hybrid DFT (HSE06) run on Cs2InGaTe4 in No. 121 finished: calculated bandgap = 1.88 eV
hybrid DFT (HSE06) run on Cs3PtI in No. 221 finished: calculated bandgap = 0.80 eV
hybrid DFT (HSE06) run on V4Zn2O in P4/mmm finished: calculated bandgap = 0.00 eV
DD-r2SCANH with spin-orbit coupling run on HeCs2SiF6 in No. 225 finished: calculated bandgap = 13.94 eV
hybrid DFT (HSE06) run on SrYbCuS3 in No. 63 finished: calculated bandgap = 1.47 eV
hybrid DFT (HSE06) run on vanadium(II) oxide in No. 63 finished: calculated bandgap = 3.37 eV
PBE0 run on Ra2LaOsO6 in No. 225 finished: calculated bandgap = 2.74 eV
hybrid DFT (HSE06) run on Cs2HgO2 in No. 139 finished: calculated bandgap = 3.56 eV
hybrid DFT (HSE06) run on Cs2LiVF6 in No. 139 finished: calculated bandgap = 3.59 eV
r2SCAN+rVV10 run on bismuth orthoborate in No. 182 finished: calculated bandgap = 3.07 eV
DFT (r2SCAN) run on Gd2Pd5Ag in P4/mmm finished: calculated bandgap = 0.00 eV
hybrid DFT (HSE06) run on NaLiGeS3 in No. 144 finished: calculated bandgap = 3.41 eV
DFT (r2SCAN) run on uranium monosilicide in No. 63 finished: calculated bandgap = 0.00 eV
hybrid DFT (HSE06) run on RbF3 in R-3m finished: calculated bandgap = 4.28 eV
DFT-PBE run on LBO in No. 4 finished: calculated bandgap = 7.69 eV; vs observed: LiB3O5 (Pna21): band gap = 7.78 eV (298 K, direct)
an optimally tuned hybrid with spin-orbit coupling run on CsH3F4 in No. 161 finished: calculated bandgap = 13.02 eV
r2SCAN+rVV10 run on Bi4IrI3 in No. 12 finished: calculated bandgap = 0.36 eV
DFT (r2SCAN) run on YbAlSi in No. 187 finished: calculated bandgap = 0.00 eV
hybrid DFT (HSE06) run on Sr2InRuO6 in No. 14 finished: calculated bandgap = 2.63 eV
DFT (r2SCAN) run on Rb3BiF6 in No. 87 finished: calculated bandgap = 5.23 eV
hybrid DFT (HSE06) run on LiPdRuF6 in No. 149 finished: calculated bandgap = 2.46 eV
hybrid DFT (HSE06) run on rock-salt CsF in Fm-3m finished: calculated bandgap = 7.37 eV; vs observed: band gap = 10.0 eV
hybrid DFT (HSE06) run on LiYPdSn in F-43m finished: calculated bandgap = 0.47 eV
hybrid DFT (HSE06) run on LiYTe2 in No. 12 finished: calculated bandgap = 1.85 eV
r2SCANh run on Cs2PtAu2(CN)4 in No. 12 finished: calculated bandgap = 3.10 eV
hybrid DFT (HSE06) run on orthorhombic lithium gallium disulfide finished: calculated bandgap = 4.30 eV; vs observed: band gap = 4.15 eV (orthorhombic Pna21, single crystal, optical absorption)
DFT (r2SCAN) run on RhSn4 in P3121 finished: calculated bandgap = 0.00 eV
hybrid DFT (HSE06) run on KNaNi2F6 in No. 155 finished: calculated bandgap = 6.28 eV
r2SCAN+rVV10 run on CrNb3S6 in P6322 finished: calculated bandgap = 0.00 eV
DFT-PBE run on IrBe in No. 221 finished: calculated bandgap = 0.00 eV
hybrid DFT (HSE06) run on RbNaPb2Se3 in No. 1 finished: calculated bandgap = 1.77 eV
DFT (r2SCAN) run on BaMg2As2 in No. 62 finished: calculated bandgap = 1.49 eV